According to PET-MAD-S 1.6 (machine-learned potential), VMoZn₆ in P4/mmm, No. 123 has a lowest q = 0 optical phonon frequency ν_opt (minus sign if imaginary) of 127.3 cm-1.

According to MACE-MPA-0 (machine-learned potential), C15 ZrV₂ in Fd3̄m, No. 227 has an average volume per atom of 16.6 Å^3/atom. In experiments on it, the volume is 17.01 Å³/atom (diffraction).

According to MACE-MPA-0 (machine-learned potential), Zr₃GeSn₂ in Cm, No. 8 has an average volume per atom of 21.9 Å^3/atom.

According to DFT-PBEsol, CrMnO₄ in Cmmm, No. 65 (-1.5% uniaxial strain parallel to [100]) has a magnetic moment of 0.15 μ_B/atom. Experimentally, unstrained Mn0.5Cr0.5O2 (alloy, orthorhombically distorted rutile, CaCl2 type, Pnnm) has a saturation moment per atom of 0.107 μB.

At the rev-vdW-DF2 level, PbSi₅C₃Ge₃ in P3m1, No. 156 (under 16 GPa) shows a volume change of -13.26 %.

At the DFT-PBEsol level, AgNbS₃ in R3c, No. 161 (+3.6% uniaxial strain parallel to [11̄00]) shows a lattice parameter a of 6.486 Å, a lattice constant c of 16.71 Å, a calculated density of 4.994 g/cm^3, an average nearest-neighbor distance of 2.360 Å, a min. Nb–1NN distance of 2.322 Å and a longest Nb–neighbour distance in the first coordination sphere of 2.627 Å.

According to PBE+D3(BJ), CuI in P4/nmm (-2% uniaxial strain along [110]) has a lattice parameter a of 4.034 Å, a lattice constant c of 6.261 Å, a calculated density of 6.212 g/cm^3, an average nearest-neighbor distance of 2.660 Å, a min. I–1NN distance of 2.660 Å and a longest I–neighbour distance in the first coordination sphere of 2.660 Å. In the lab, unstrained CuI (marshite, F-43m) shows a density of 5.63 g/cm³.

According to DFT-PBE, MgAl₂SiO₆ in P6̄m2, No. 187 (under 3 GPa) has a theoretical smallest direct gap of 1.598 eV.

According to DFT-PBEsol, alumotantite (AlTaO₄) (+1% uniaxial strain parallel to [010]) (remark: doubtful) has a hole effective mass (harmonic mean over directions) of 1.440 m_0.

At the DFT-PBE level, SnGe₂Se₃ in P3̄m1, No. 164 shows an average volume per atom of 24.2 Å^3/atom.

According to PET-OMat-S (machine-learned potential), Ti₃AlC₂ MAX phase (+1.5% biaxial strain parallel to (0001), zero out-of-plane strain) has an E_strain of 6.917 meV atom⁻¹ and an average in-plane normal stress (+ tensile, − compressive) of 5.620 GPa.

At the rev-vdW-DF2 level, TiSn₃S₈ in Pm, No. 6 shows an average volume per atom of 22.2 Å^3/atom.